compound	symmetry	system	theory	volume [Å³/atom]	experiment
Sn3CGe2	I-4m2	-	PET-OMat-S (machine-learned potential)	25.0	-
KB3C5	Amm2	-	SevenNet-l3i5 (machine-learned potential)	14.1	-
SnGe2SiO8	Imm2	-	MACE-MPA-0 (machine-learned potential)	10.0	-
rock-salt indium antimonide	-	+1% uniaxial strain along [111]	r2SCAN	28.2	unstrained InSb (F-43m): volume = 33.85 Å³/atom (diffraction)
rutile TiO2	P42/mnm	-	PET-OMAD-S+D3(BJ) (machine-learned potential)	10.2	volume = 10.41 Å³/atom (diffraction)
W3Ti	R-3m	-	EAM (force field)	16.3	-
Cu4InGa3O8	P-3m1	-1.5% biaxial strain in the (0001) plane	PBE	11.9	-
CoPdSi2	P21	-	LDA	11.9	-
rock-salt InN	Fm-3m	-	PBE	13.0	InN (P63mc): volume = 15.39 Å³/atom (diffraction)
ZrReS3Te	P3m1	-	PBE+D3(BJ)	20.8	-
CoNi3Al4	R3	-	MACE-MPA-0 (machine-learned potential)	12.2	-
Mo2Se3Te	Imm2	+3% biaxial strain in the (010) plane	rev-vdW-DF2	22.7	-